Simulation summary

WO3 (Pm-3m) by r2SCAN meta-GGA (remark: doubtful: two programs disagree under PBEsol) => crystal density 6.973 g/cm3; vs experiment: WO3 (P21/c): density = 7.16 g/cm³ (specific gravity)
ordered Hf0.5Zr0.5O2 (I-4m2) by DFT (PBE) => lowest optical phonon frequency at Γ (imaginary shown as negative) 127.1 cm-1, one-third of the trace of the high-frequency dielectric tensor 4.258
Gd2TiAlO6 (P4/mmm) by SevenNet-l3i5 (machine-learned potential) => elastic constant C44 73.14 GPa, polycrystalline Poisson's ratio ν (Hill average) 0.313, vL (polycrystal) 6.564 km/s, transverse acoustic velocity vT in polycrystalline form 3.427 km/s, Debye characteristic temperature from elastic data 510.5 K
SrNb2O6 (P4/mmm) by HSE06@PBE => calculated band-gap energy 3.4 eV; vs experiment: SrNb2O6 (P21/c): band gap = 4.18 eV (powder, UV-vis diffuse reflectance absorption edge)
Sn5SiGe6 (P31m), +2% biaxial strain in the (0001) plane by DFT (PBE) => calculated band-gap energy 0.0 eV
CoFe (Pm-3m), +1% uniaxial strain parallel to [111] by RPBE (remark: doubtful) => average Fermi velocity 3.832 10⁵ m/s
InAlPAs (P3m1), -0.5% biaxial strain in the (0001) plane by PBE0@PBE => calculated band-gap energy 2.6 eV
ZrCoH3 (Cmcm), +3% biaxial strain parallel to (001), zero out-of-plane strain by MACE-MPA-0 (machine-learned potential) => strain energy Es 15.10 meV atom⁻¹, mean in-plane stress σ∥ (positive = tensile) 9.443 GPa
TiRu2Ag (Fm-3m) by DFT (PBE) => DOS within ~0.2 eV of EF 1.034 states/eV per atom, average Fermi velocity 3.094 10⁵ m/s
MgTaInC (P-6m2) by DFT (PBEsol) => formation energy per atom -0.1 eV atom⁻¹
SnCdHgSe3 (P3m1) by HSE06 hybrid DFT => calculated lowest direct bandgap 1.249 eV
Hf2CN (R-3m), +1.5% uniaxial strain parallel to [0001] by DFT (PBEsol) => length of lattice vector a 3.212 Å, cell length c 31.95 Å, crystal density 13.37 g/cm3, mean nearest-neighbour (NN) spacing 2.259 Å, minimum first-shell coordination distance d_min of N 2.255 Å, distance from nitrogen to the furthest atom in its first coordination sphere 2.320 Å
Co4Al3Fe (P4/mmm) by r2SCAN meta-GGA => magnetic moment per atom 0.7 Bohr magnetons per atom
K2PdNi3O6 (C2/m) by PBE+U => maximum local spin moment 1.740 μ_B
Zr2InC MAX phase, -3% (0001) biaxial strain by r2SCAN meta-GGA => length of lattice vector a 3.263 Å, cell length c 15.28 Å, crystal density 7.289 g/cm3, mean nearest-neighbour (NN) spacing 2.495 Å, minimum first-shell coordination distance d_min of Zr 2.268 Å, distance from zirconium to the furthest atom in its first coordination sphere 2.268 Å; vs experiment: unstrained Zr2InC (MAX phase, P63/mmc): a = 3.34, c = 14.91 Å; unstrained Zr2InC (P63/mmc): density = 7.1 g/cm³
CoAl (R-3m) by DFT-LDA => DOS within ~0.2 eV of EF 0.905 states/eV per atom, average Fermi velocity 3.339 10⁵ m/s, spin polarization P close to the Fermi level -38.70 %, maximum local spin moment 0.698 μ_B
RbGaO2 (Fd-3m), +2% (001) biaxial strain by DFT (PBEsol) => strain energy Es 1.727 meV atom⁻¹
Mn2Co2N (Cmmm) by DFT (PBEsol) (remark: doubtful: it includes the strain energy of another functional's geometry) => formation energy per atom -0.2 eV atom⁻¹
ordered GeS0.5Se0.5, free-standing 2D crystal by DFT (PBE) => ionisation energy 4.7 eV
2H-SnS2, +1% (0001) biaxial strain by PBE+D3(BJ) => ε⊥ (normal to the (0001) plane) -0.976 %
HfZrTa2O8 (Pm), -4.5% uniaxial strain parallel to [100] by DFT (PBEsol) => calculated band-gap energy 0.0 eV
chalcopyrite BeGeP2, +3% uniaxial strain parallel to [001] by PET-OMat-S (machine-learned potential) (remark: without LO-TO splitting) => highest phonon wavenumber at q = 0 (without LO–TO splitting) 584 cm-1
BAlAsSb (P3m1) by r2SCAN+rVV10 => formation energy per atom 0.0 eV atom⁻¹
Pb2TiSnO6 (P4mm), +2.4% biaxial strain in the (110) plane by DFT (PBEsol) => V/N 13 Å³/atom